Q: What does HSE06 hybrid DFT give for Sc₂AlN₃ (space group I4/mmm, No. 139) (at 1.5 gigapascals) (remark: without LO-TO splitting)?
A: The ω_max(Γ) is 754 1/cm.

Q: What does PET-OMat-S (machine-learned potential) give for W2Co6Al3Cu (space group I4mm)?
A: The V/N is 12.0 Å^3/atom.

Task: estimate the HSE06 hybrid DFT result for Ta₂MoNi (space group P4/mmm, No. 123).
Answer: average DOS within approximately ±0.2 eV of the Fermi level 0.620 states/eV per atom, average electron speed at the Fermi level 3.981 10⁵ m/s, modulus of rigidity (Hill average) 69.88 GPa, Young's modulus (Voigt–Reuss–Hill average) 190.3 GPa, elastic stiffness c11 378.7 GPa and elastic stiffness c12 189.7 GPa

Task: estimate the DFT (PBEsol) result for Ca₈N₂Bi₂TeSe (space group Amm2, No. 38) (remark: doubtful).
Answer: εs 25.6

Task: estimate the LAK result for Cs₂HfBr₂I₄ (space group C2/m, No. 12).
Answer: computed electronic band gap 2.67 eV

Task: estimate the HSE06 hybrid DFT result for Mg2TiCd (space group P4/mmm) (remark: not the ground state).
Answer: V/N 20.4 Å^3/atom

Q: What does r2SCAN meta-GGA give for Ag₂Cd₂In₂TeSe₅ (space group P1, No. 1)?
A: The V/N is 29.3 Å^3/atom.

Q: What does PET-OMat-S (machine-learned potential) give for MgZrAuZn (space group F-43m)?
A: The enthalpy of formation is -0.45 eV per atom.

Q: What does r2SCAN meta-GGA give for CrNi₃S₄ (space group P4̄3m, No. 215) (remark: without LO-TO splitting)?
A: The ω_max(Γ) is 466 1/cm.

Q: What does r2SCAN meta-GGA give for AlGaSe₅ (space group I4̄, No. 82) (remark: doubtful)?
A: The harmonic average of the effective mass of holes over crystal directions is 0.723 mₑ.

Q: What does DFT (PBEsol) give for RbH (space group P6₃/mmc, No. 194) (cell parameters taken from CsH) (remark: without LO-TO splitting)?
A: The ω_max(Γ) is 675 1/cm.

Task: estimate the WC result for Pd₂Sn₃ (space group P3̄m1, No. 164).
Answer: average DOS within approximately ±0.2 eV of the Fermi level 0.456 states/eV per atom

Task: estimate the DFT (PBEsol) result for K2HgSiSe4 (space group I-42m).
Answer: harmonic average of the effective mass of holes over crystal directions 1.020 mₑ, modulus of rigidity (Hill average) 11.27 GPa, Young's modulus (Voigt–Reuss–Hill average) 29.20 GPa, elastic stiffness c11 39.33 GPa and elastic stiffness c12 14.32 GPa

Task: estimate the r²SCAN+rVV10 result for TiW₂ (space group Fd3̄m, No. 227).
Answer: V/N 17.0 Å^3/atom

Task: estimate the GW (G₀W₀@r²SCAN) result for InGa₂P₂As (space group I4̄m2, No. 119).
Answer: computed electronic band gap 1.68 eV

Q: What does DFT (PBEsol) give for Hf2CrIn (space group Cmmm)?
A: The V/N is 18.5 Å^3/atom.

Q: What does BEEF-vdW give for Pd₂AgZn (space group Fm3̄m, No. 225) (at 16 gigapascals) (remark: without LO-TO splitting)?
A: The ω_max(Γ) is 223 1/cm.

Task: estimate the HSE06 hybrid DFT result for tetragonal perovskite PbTiO₃ (ε_[100] = +1%, uniaxial).
Answer: computed electronic band gap 3.04 eV

Q: What does rVV10 give for I₂BrF (space group C2/m, No. 12)?
A: The me* is 0.49 mₑ.

Task: estimate the DFT (PBEsol) result for NaAgHgSiTe₄ (space group I4̄, No. 82).
Answer: computed electronic band gap 0.62 eV

Task: estimate the DFT (PBEsol) result for TaTi₂Co₉ (space group P3̄m1, No. 164).
Answer: isotropic aggregate VS 3.626 km s⁻¹ and Debye temperature ΘD from the average sound velocity 537.9 K

Task: estimate the WC result for SrCrF₆ (space group R3̄m, No. 166).
Answer: average DOS within approximately ±0.2 eV of the Fermi level 0.791 states/eV per atom, spin polarisation in the vicinity of the Fermi level 100 % and maximum spin magnetic moment on a single atom 1.865 μ_B

Q: What does optB86b-vdW give for Zr₅C₂N₃ (space group P6̄m2, No. 187) (cell parameters taken from Nb₅C₂N₃)?
A: The computed electronic band gap is 0.00 eV.

Task: estimate the PET-OMat-S (machine-learned potential) result for ScPtCu (space group Cmcm).
Answer: enthalpy of formation -0.82 eV per atom

Q: What does HSE06 hybrid DFT give for W4Mo2C3Si3 (space group P3m1)?
A: The average DOS within approximately ±0.4 eV of the Fermi level is 0.317 states/eV per atom.

Task: estimate the DFT (PBEsol) result for Zr₂Pt₂GaP (space group I4̄2d, No. 122).
Answer: harmonic average of the effective mass of holes over crystal directions 0.686 mₑ, modulus of rigidity (Hill average) 55.94 GPa, Young's modulus (Voigt–Reuss–Hill average) 150.0 GPa, elastic stiffness c11 214.3 GPa and elastic stiffness c12 127.5 GPa

Q: What does DFT-LDA give for CaMg2Sb2 (space group P-3m1)?
A: The V/N is 27.1 Å^3/atom.
In the lab, CaMg2Sb2 (P-3m1) shows a volume of 28.51 Å³/atom (diffraction).

Task: estimate the r2SCAN meta-GGA result for Ba₄Au₄BiSb₃ (space group P4̄3m, No. 215).
Answer: enthalpy of formation -0.80 eV per atom

Q: What does PBEsol+DMFT give for Heusler Co₂MnGa (space group Fm3̄m, No. 225) (ε_[110] = +1.6%, uniaxial)?
A: The maximum long-time d-shell magnetic moment in the paramagnetic phase is 3.292 μ_B and the largest instantaneous d-shell moment m_inst is 3.504 μ_B.

Task: estimate the Stillinger-Weber (force field) result for HgZn₅Te₆ (space group P3m1, No. 156).
Answer: elastic stiffness c44 16.56 GPa, isotropic Poisson ratio (VRH) 0.332, longitudinal wave speed cL in a polycrystal 3.498 km s⁻¹, isotropic aggregate VS 1.755 km s⁻¹ and Debye temperature ΘD from the average sound velocity 190.3 K

Q: What does r2SCAN meta-GGA give for TaFeAuAl (space group F4̄3m, No. 216) (remark: not the ground state)?
A: The total magnetic moment per atom is 0.42 Bohr magnetons per atom.

Task: estimate the HSE06 hybrid DFT result for CsGaBr₃ (space group P1̄, No. 2).
Answer: computed electronic band gap 4.05 eV